Computed values

GGA-PBE run on ordered Cs0.25Rb0.75H in Pm-3m, neutral native Cs interstitial, 32-atom host supercell, chemical potentials taken from the elemental phases (remark: doubtful: it includes the strain energy of another functional's geometry) finished: defect formation energy = 2.4 eV
PET-OMAD-S+D3(BJ) (machine-learned potential) run on Zn4SO3 in P-43m finished: mean atomic volume = 13 Å3/atom
GGA-PBEsol run on Al2Mg in Cmmm, neutral missing Al atom (site 2 of 3), 36-atom simulation cell finished: density of states N(E) averaged over approximately E_F ± 0.4 eV = 0.415 states/eV per atom
r2SCAN+D3(BJ) run on VSc2N3(10-10) surface in P-3m1, 8.0 Å slab finished: density of states N(E) averaged over approximately E_F ± 0.2 eV = 0.411 states/eV per atom
GGA-PBEsol run on Ti5VN6 in C2/m, (100) surface, 6.3 Å film finished: work function Φ = 2.9 eV
PBE+rVV10L run on NiPtIr2Si4 in Pm, Sb substituting for Si (site 2 of 4), substituted fraction x = 1/16 finished: density of states N(E) averaged over approximately E_F ± 0.4 eV = 0.266 states/eV per atom
GGA-PBE run on TiCu3NaSe4 in P-43m, Cd substituting for Na, substituted fraction x = 1/4 finished: lattice parameter a = 5.919 Å, average distance from the impurity site to the 4 nearest atoms = 2.712 Å, lattice volume change on a per-atom basis = 0.103 %
SCAN run on Hf2TiGeO8 in P2 finished: calculated VBM–CBM gap = 3.5 eV
r²SCAN run on Sc2GeHfO7(010) surface in Cm, 4.4 Å slab finished: IP = 6.0 eV
GGA-PBEsol run on NiTiSi4(11-20) surface in R-3m, 5.5 Å slab finished: surface energy = 1.7 J m⁻²
HSE03 run on ordered In0.25Al0.375Ga0.375As in C2 (remark: doubtful: it includes the strain energy of another functional's geometry) finished: InGa3As4–InAl3As4 mixing energy (Amm2 endmembers as reference) = 1.600 meV/atom
GGA-PBEsol run on TaNbO5 in Pmc21, neutral O vacancy (next to 1 Nb and 1 Ta), 28-atom cell, from the pure elements finished: defect formation energy = 5.6 eV
GGA-PBEsol run on CuGaSSe in Cc finished: bulk modulus B = 78 GPa
LDA run on ordered Ta3Sn0.5Ge0.5 in Pm-3, neutral missing Ta atom, 32-atom simulation cell (remark: doubtful) finished: density of states N(E) averaged over approximately E_F ± 0.4 eV = 0.858 states/eV per atom
vdW-DF2 run on GaNi2As(010) surface in Pmn2_1, 10.9 Å slab finished: work function Φ = 4.3 eV
PW91 run on L12 PdCu3 in Pm-3m, (111) surface, 4.3 Å film finished: calculated VBM–CBM gap = 0.0 eV [experiment: bulk PdCu3 (Fm-3m): band gap 0 eV (a metal, no gap)]
rev-vdW-DF2 run on GeSb2Se4, neutral missing Ge atom in a sheet, 28-atom simulation cell finished: out-of-plane distance between the outermost atoms = 10.35 Å, avg. 1NN radial relaxation around the defect (+ outward, − inward) = -0.177 Å, largest host-atom relaxation distance = 0.237 Å
GGA-PBE run on Sn2VS6 in C2/m, two-dimensional (2D) nanosheet, 2L finished: largest local magnetic moment (spin contribution) = 1.006 Bohr magnetons
GGA-PBE run on L10 ZnNi(110) surface in P4/mmm, 11.5 Å slab finished: surface energy = 1.6 J m⁻²
optB88-vdW run on Ir finished: Poisson's ratio (Hill) = 0.253, polycrystalline P-wave velocity = 5.216 km/s, transverse sound velocity v_t of the polycrystalline aggregate = 3.000 km/s, θ_D from elastic constants = 405.3 K [experiment: Poisson's ratio 0.26 (fcc, 298 K, annealed), longitudinal speed of sound 5.38 km/s (298 K), transverse speed of sound 3042 m/s (polycrystal, 293 K), Debye temperature 420 K (calorimetric, fit of specific heat)]
rVV10 run on CuSn3O4 in P4mm, Al substituting for Cu, substituted fraction x = 1/4 finished: lattice parameter a = 3.884 Å, c-axis lattice parameter = 9.351 Å, average distance from the impurity site to the 4 nearest atoms = 1.841 Å, lattice volume change on a per-atom basis = 2.353 %
GGA-PBEsol run on AlKF4 in P4/mbm, neutral missing Al atom, 24-atom simulation cell finished: avg. 1NN radial relaxation around the defect (+ outward, − inward) = 0.116 Å, largest host-atom relaxation distance = 1.331 Å
LDA run on AlVSe2Te2 in Pm, sheet, 1 layer finished: net magnetic moment μ = 0.1 μB per atom
PBE+D2 run on CdV2O6 in C2/m finished: calculated VBM–CBM gap = 2.6 eV